crystal; space group; case; theory; remark; net magnetic moment μ [μ_B/atom]; experiment
cubic TaMn₂Al(110) slab; #225; 4.2 Å thick film; DFT (LDA); -; 0.72; -
indium; -; film, in (001) orientation,, thickness of about 7 Å, with substitution of the outermost In by Fe; DFT (r2SCAN); -; 1.38; -
ThCo₂As₂; -; film, in (100) orientation,, thickness ≈ 8 Å, indices referred to the ordered cell, Ru substituted for the outermost Co; DFT (LDA); -; 0.02; -
D019 Fe₃Ga(0001) slab; -; 6.2 Å thick film; DFT-PBEsol; -; 1.71; -
orthorhombic Ta₂NbCo₃Ge₂Si; #38; -; DFT-PBE; -; 0.15; -
tetragonal LaCoSi; #129; -; DFT-PBEsol; -; 0.10; -
hexagonal gadolinium oxide; #164; -; DFT-PBEsol; -; 2.80; -
tetragonal BaCo₂As₂(101) slab; #139; 3.7 Å thick film; DFT-PBEsol; doubtful; 0.35; -
Ta; -; (001) film, about 13 Å thick, with Fe for the outermost Ta; DFT-PBEsol; -; 0.43; -
B20 manganese monosilicide; -; -; PW91; -; 0.47; saturation moment per atom 0.2 μB (magnetization measurement)
tetragonal neodymium cuprate(100) slab; #139; 5.8 Å thick film; DFT-PBEsol; -; 0.79; -
Fe3Sn; -; (0001) film, about 8 Å thick, with Ga for the outermost Sn; DFT-PBE; -; 1.77; -
hexagonal CoCu; #187; -; WC; -; 0.75; -
monoclinic Cr₃Fe₄(100) slab; #12; 8.3 Å thick film; DFT-PBEsol; doubtful; 1.46; -
hexagonal RhCo(112̄0) slab; #187; 5.2 Å thick film; DFT-PBEsol; -; 1.48; -
tetragonal rutile vanadium dioxide(100) slab; -; 4.5 Å thick film; DFT-PBEsol; -; 0.33; -
orthorhombic CoPd₂Ni(110) slab; #47; 8.5 Å thick film; DFT (LDA); -; 0.80; -
MgCr2Se4; Fd-3m; -; PBEsol+U; -; 0.86; -
CoMoS2Se2; Cm; sheet, 1 layer; DFT-PBE; -; 0.14; -
orthorhombic Co₄GeSi₃; #38; -; DFT (LDA); -; 0.13; -
monoclinic VPtSe₂Te₂; #8; -; optB88-vdW; -; 0.16; -
tetragonal LaFeGe₃(100) slab; #107; 8.6 Å thick film; DFT-PBEsol; -; 0.23; -
orthorhombic MgFeF₄; #65; -; PBE+U; -; 0.67; -
tetragonal FeCoNi; #107; -; DFT-PBEsol; -; 1.58; Fe0.3333Co0.3333Ni0.3333 (alloy, Fm-3m): saturation moment per atom 1.7 μB (5 K, SQUID magnetometry)
hexagonal manganese diboride; #191; -; DFT-PBE; not the ground state; 0.61; saturation moment per atom 0.0833 μB (AlB2 type, bulk magnetic measurements)
tetragonal ZrTiCoSi₂(100) slab; #119; 7.6 Å thick film; DFT-PBE; -; 0.15; -
Ge2MoCrTe6; R3; sheet, 1 layer; DFT-PBE; -; 0.60; -
CoCu₂; -; film, in (001) orientation,, thickness of about 11 Å, with substitution of the outermost Cu by Ru; DFT-PBEsol; -; 0.05; -
titanium monosilicide; -; film, in (100) orientation,, thickness of about 7 Å, with substitution of the outermost Ti by V; r2SCAN+rVV10; -; 0.43; -
tetragonal Fe₂CoPd; #123; -; DFT (LDA); -; 1.87; -
orthorhombic Fe₃Co(010) slab; #65; 5.9 Å thick film; DFT-PBE; -; 2.40; -
Rh; -; (111) film, about 11 Å thick, with Co for the outermost Rh; DFT-PBEsol; -; 0.90; -